Simulation summary

Calculations on TaZrHf₂Si₄ in Pmmm (under 12 GPa pressure) with DFT-r2SCAN yield a volume of 16 Å³ per atom. Calculations on zinc tin antimonide in P4̄m2 with PET-OMat-S (machine-learned potential) yield a volume of 33 Å³ per atom. With DFT-r2SCAN, we obtain for Al₂BiLaO₆ in P4₂/mcm (under 4 GPa pressure) a volume of 11 Å³ per atom. With r2SCAN+rVV10, we obtain for LiF₂ in Cmce a volume of 9 Å³ per atom. Calculations on GaLuO₃ in C2/m with DFT-PBE (remark: doubtful) yield a volume of 12 Å³ per atom. Calculations on AlGa₃O₆ in R3 ((0001)-plane biaxial strain: +2%) with GFN1-xTB (tight binding) yield a volume of 11 Å³ per atom. Calculations on AlTiBi₂O₆ in I4/m (under 12 GPa pressure) with DFT (LDA) yield a volume of 11 Å³ per atom. Calculations on Cs2TlBiF6 in Fm-3m with AM05 yield a volume of 24 Å³ per atom. Experiment gives it a volume of 23.01 Å³/atom (diffraction). Calculations on yttrium orthoniobate in I4̄m2 with DFT-PBEsol yield a volume of 15 Å³ per atom. In the lab, YNbO4 (C2/c) shows a volume of 12.22 Å³/atom (diffraction). With DFT-r2SCAN, we obtain for Nb₂ZrPb₃O₉ in P4mm a volume of 14 Å³ per atom. With Tersoff (force field), we obtain for Ge₂Si in Imm2 (under 8 GPa pressure) a volume of 20 Å³ per atom. With MACE-MPA-0 (machine-learned potential), we obtain for SnSiS₄ in C2 a volume of 28 Å³ per atom. With PBE+U, we obtain for Mn3CdO6 in Cmmm a volume of 11 Å³ per atom. Calculations on Mo2CoS4 in C2/m with DFT-PBE yield a volume of 15 Å³ per atom. When Mo2CoS4 (C2/m) is measured, the volume is 15.82 Å³/atom (diffraction). With DFT-PBEsol, we obtain for Zn₂SeTe in R3m a volume of 25 Å³ per atom. Calculations on Co₈NbTa₃ in R3m (FM state) with DFT-PBE yield a volume of 13 Å³ per atom. With PET-MAD-S 1.6 (machine-learned potential), we obtain for Al₃YB₂N₆ in P3m1 a volume of 10 Å³ per atom. Calculations on AlGaNP in P3m1 (uniaxial [0001] strain of +3%) with DFT-PBE yield a volume of 16 Å³ per atom. With DFT-PBEsol, we obtain for TiRu3O8 in P2/m a volume of 10 Å³ per atom. Calculations on Mn₄Cr₃KO₁₂ in Im3̄ with PBE+U yield a volume of 10 Å³ per atom. Calculations on Ag2CuSn in P21/m (-0.5% uniaxial strain along [001]) with PET-OMat-S (machine-learned potential) yield a volume of 18 Å³ per atom. With AM05, we obtain for CoNiSnSi in P4mm (-1.5% biaxial strain in the (001) plane) a volume of 13 Å³ per atom. Calculations on zincblende SiGe in F4̄3m ((110)-plane biaxial strain: +1.2%) with DFT-PBE yield a volume of 22 Å³ per atom. Calculations on Ga₃Al₃As₃Bi₂Sb in Cm with MACE-MPA-0 (machine-learned potential) yield a volume of 27 Å³ per atom.